Calculated properties

HgMgO$_2$ (R-3m), temperature: 300, mass of: Hg, mass: 24.3 by Boltzmann equation in r²SCAN, with Hg's mass set to 24.3 => share of the lattice thermal conductivity that is tunnelling between modes at 300 K by the Boltzmann equation in r2SCAN, with one element's mass changed 0.82 %, share of the heat-carrying phonons' scattering that is by four-phonon collisions at 300 K by the Boltzmann equation in r2SCAN, with one element's mass changed 9.1 %, free path beyond which half of the heat is carried at 300 K by the Boltzmann equation in r2SCAN, with one element's mass changed 27.6 nm, lattice thermal conductivity along a at 300 K by the Boltzmann equation in r2SCAN, with one element's mass changed 24.44 W/(m K), lattice thermal conductivity along b at 300 K by the Boltzmann equation in r2SCAN, with one element's mass changed 24.44 W/(m K), lattice thermal conductivity along c at 300 K by the Boltzmann equation in r2SCAN, with one element's mass changed 42.28 W/(m K)
AlO$_2$Rb (Fd-3m) by DFT (r2SCAN) => volume 16.2 Å³/atom; vs experiment: volume = 15.47 Å³/atom (diffraction)
BiCaTl$_2$ (P4/mmm) by r²SCAN+rVV10 => volume 29.3 Å³/atom
Ba$_4$Nb$_2$O$_9$ (P6$_3$/m) by r²SCANh => electronic permittivity 3.61, lowest optical vibration at Γ 41 cm⁻¹, highest vibration at Γ, with the longitudinal shift 808 cm⁻¹
Al$_9$Ba$_5$ (R-3m) by r²SCAN, for the best-conducting or the mean polarisation (remark: above a zero of ε1 at 1.17 eV that is too damped to count) => energy of the lowest plasmon for the best-conducting or the mean polarisation 10.73 eV
Sr2PbO4-type Cd$_2$O$_4$Sn by DFT (r2SCAN) => density 7.62 g/cm³, energy above competing phases -16 meV/atom, cohesive energy 3.94 eV/atom
InLi$_4$O$_6$Sb (C2) by DFT (r2SCAN) => formation energy -2.00 eV/atom
CaO, temperature: 300 by Boltzmann equation in r²SCAN => mean lattice thermal conductivity in r2SCAN at 300 K 28.29 W/(m K), lattice thermal conductivity in its worst direction at 300 K by the Boltzmann equation in r2SCAN 28.29 W/(m K), ratio of the best direction's lattice thermal conductivity to the worst's at 300 K by the Boltzmann equation in r2SCAN 1.00, mean width of the phonons, as a share of their frequency, at 300 K by the Boltzmann equation in r2SCAN 1.50 %, share of the lattice thermal conductivity that is tunnelling between modes at 300 K by the Boltzmann equation in r2SCAN 0.53 %; vs experiment: thermal conductivity = 14 W/(m K) (ceramic, pore-free)
O$_6$SnV$_2$ (P4$_2$/mnm), temperature: 300, grain: 20 by DFT (r2SCAN) (remark: without scattering by spins) => lattice thermal conductivity in its best direction at 300 K by the Boltzmann equation in r2SCAN 6.37 W/(m K), mean lattice thermal conductivity with one isotope of each element at 300 K by the Boltzmann equation in r2SCAN 6.30 W/(m K), lattice thermal conductivity along a at 300 K by the Boltzmann equation in r2SCAN 6.37 W/(m K), lattice thermal conductivity along b at 300 K by the Boltzmann equation in r2SCAN 6.37 W/(m K), lattice thermal conductivity along c at 300 K by the Boltzmann equation in r2SCAN 6.00 W/(m K)
ISbSe$_4$ (C2/m) by vdW-DF-cx => density 5.54 g/cm³, states at Fermi level 0.282 per eV per atom
Co$_4$GaMn$_3$ (P4/mmm) by DFT (r2SCAN) => density 8.54 g/cm³, energy above competing phases 45 meV/atom, cohesive energy 4.09 eV/atom, states at Fermi level 0.67 per eV per atom
MnIrSi (Pnma), (001) surface by DFT (r2SCAN) => surface energy 2.04 J/m2
pseudobrookite-type O$_5$Sc$_2$Ti by G₀W₀@r²SCAN => computed excess of the least direct gap over the band gap by G0W0 with spin-orbit coupling 0.08 eV
β-FeB (Pnma) by DFT (r2SCAN) => volume 8.1 Å³/atom; vs experiment: volume = 8.23 Å³/atom (300 K, diffraction)
Nb$_3$Te$_2$ (I4/mmm) by DFT (r2SCAN) => spin polarisation of the current, negative for the minority spin 0.00 %, lowest plasma frequency of any direction 1.59 eV, highest plasma frequency of any direction 5.06 eV, resistivity times mean free path 17.0 10⁻¹⁶ Ω m², resistivity times mean free path, along the best axis 12.1 10⁻¹⁶ Ω m², resistivity times mean free path, along the worst axis 91.9 10⁻¹⁶ Ω m²
CsAl(SeO4)2 (P-3) by DFT (r2SCAN) => bulk modulus 31 GPa
LiTe$_6$Zr$_3$ (P-3m1) by r²SCAN+rVV10 => spin polarisation of the current, negative for the minority spin 0.00 %, root-mean-square Fermi velocity 4.48 10⁵ m/s, lowest plasma frequency of any direction 0.71 eV, resistivity times mean free path 36.4 10⁻¹⁶ Ω m², resistivity times mean free path, along the best axis 24.9 10⁻¹⁶ Ω m², resistivity times mean free path, along the worst axis 442.9 10⁻¹⁶ Ω m²
Ba3Ge2N2 (P21/m) by DFT (r2SCAN) => volume 26.0 Å³/atom; vs experiment: volume = 25.83 Å³/atom (diffraction)
(0001)-oriented AlCaNi$_2$ surface (P6$_3$/mmc), no spin by DFT (r2SCAN) => work function 2.11 eV
As$_3$Ga$_5$S$_3$ (Pmm2) by DD-RSH-CAM with spin-orbit coupling => computed band gap 1.98 eV
Ca$_3$IrO$_6$ (R-3) by DFT (r2SCAN) => formation energy -2.36 eV/atom
Cd$_6$Mg$_5$ (Cmmm) by DFT (r2SCAN) => net magnetic moment 0.00 μB/atom
BiO$_9$Ta$_3$ (P2$_1$/m) by r²SCAN+rVV10 => volume 12.7 Å³/atom
BrCd (C2/m) by hybrid DFT (HSE06) => formation energy -0.73 eV/atom
Mg4HgS5 (R3m) by hybrid DFT (HSE06) => formation energy -1.30 eV/atom
AuBaZn (P6$_3$/mmc) by DFT (r2SCAN) => bulk modulus 43 GPa
AsGe$_2$Hg$_2$P$_3$ (C2) by Boltzmann equation in r²SCAN => share of the lattice thermal conductivity that is tunnelling between modes at 300 K by the Boltzmann equation in r2SCAN 3.00 %, mean width of the phonons, as a share of their frequency, in r2SCAN at 300 K 1.5 %
Cl$_2$Li$_5$PSe$_4$ (Amm2) by BSE on r²SCAN => linear dichroism of the Cl K edge 0.10 Mb, depth of the Cl K edge's first peak under the conduction band by the Bethe-Salpeter equation -4.0 eV
AgMg2InS4 (Pmn21) by hybrid DFT (HSE06) => computed least direct gap 2.90 eV
Cd$_3$Se$_4$Zn (P-43m) by at 0 K, r²SCAN => largest clamped Pockels coefficient r 4.37 pm/V, clamped n³r over the permittivity along the field in the best direction 7.29 pm/V, largest clamped n³r 73.3 pm/V
(112)-oriented CoMn$_2$Sn surface (Imm2) by DFT (r2SCAN) => surface energy 1.03 J/m2
MoPdZr$_2$ (P4/mmm) by DFT (r2SCAN) => net magnetic moment 0.00 μB/atom